Computed values

We ran r2SCAN meta-GGA on La$_2$Ir$_4$SnAs$_3$ (P-4m2) and found that its real permittivity ε′ at 633 nm is 2.2 and its Im(ε) at 633 nm is 17.
When ErAgSn (P6$_3$mc) is calculated with r2SCAN meta-GGA, the ratio of absorption cross-section to particle volume for a small sphere suspended in water at wavelengths of 400 to 700 nm is 13 μm²/μm³ and the ratio of absorption cross-section to particle volume for a small sphere suspended in water at wavelengths of 700 to 1350 nm is 2.7 μm²/μm³.
We ran r2SCAN meta-GGA on ordered BaIn$_{2.5}$Ga$_{1.5}$ (P-4m2) and found that its resistivity × MFP, worst axis is 89.3 ×10⁻¹⁶ Ω m².
We ran r2SCAN+rVV10 on ordered SnTe$_{0.25}$S$_{0.75}$ (Pm) and found that its B/G ratio is 1.51, its P-wave velocity V$_P$ is 3.27 km/s, its shear wave velocity is 1.94 km/s, its mean acoustic wave velocity is 2.15 km/s, its Debye characteristic temperature is 214 K and its κ$_{ph}$,min is 0.44 W/m-K.
Experiment gives Na4MgGe2Se6 (C2) a band gap of 2.53 eV (UV-vis-NIR diffuse reflectance). When Na$_4$MgGe$_2$Se$_6$ (C2) is calculated with HSE06 hybrid DFT, the theoretical energy gap is 2.85 eV.
When Ca2GeS3 (Immm) is calculated with r2SCAN meta-GGA, the G is 40.8 GPa, the Young modulus is 101 GPa, the Poisson coefficient is 0.23, the mass density is 3.10 g/cm³, the bulk modulus is 63.3 GPa and the universal anisotropy is 0.62.
We ran r2SCAN meta-GGA on Bi$_2$(SO$_4$)$_3$ (C2/c) and found that its theoretical minimum vertical gap between the valence and conduction bands is 4.69 eV and its theoretical fundamental gap including spin–orbit effects is 3.61 eV.
We ran r2SCAN meta-GGA on Fr2PbF6 (P-3m1) and found that its d$_{NN}$(Pb–F) is 2.08 Å and its d$_{NN}$(Fr–F) is 3.18 Å.
When Sr$_2$Ir$_2$Si$_2$B (C2/m) is calculated with r2SCAN meta-GGA, the real permittivity ε′ at 633 nm is 5.2 and the Im(ε) at 633 nm is 10.
When TlAg$_2$SnCl$_8$ (P-1) is calculated with r2SCAN+rVV10, the Fermi-level DOS projected onto Tl 6s orbitals (per eV per Tl atom) is 0.75, the Fermi-level DOS projected onto Tl 6p orbitals (per eV per Tl atom) is 0.013, the Fermi-level DOS projected onto Ag 4d orbitals (per eV per Ag atom) is 0.14, the Fermi-level DOS projected onto Sn 5s orbitals (per eV per Sn atom) is 0.007, the Fermi-level DOS projected onto Sn 5p orbitals (per eV per Sn atom) is 0.003 and the Fermi-level DOS projected onto Cl 3p orbitals (per eV per Cl atom) is 0.15.
We ran r2SCAN meta-GGA on ScVPt2Sn2 (Pmn21) and found that its mean atoms-in-molecules (AIM) charge on Sc is 1.64 e, its mean atoms-in-molecules (AIM) charge on V is 1.25 e, its mean atoms-in-molecules (AIM) charge on Pt is -1.79 e and its mean atoms-in-molecules (AIM) charge on Sn is 0.34 e.
We ran r2SCAN meta-GGA on RhPdZn4 (C2/m) and found that its resistivity × MFP, worst axis is 18.2 ×10⁻¹⁶ Ω m².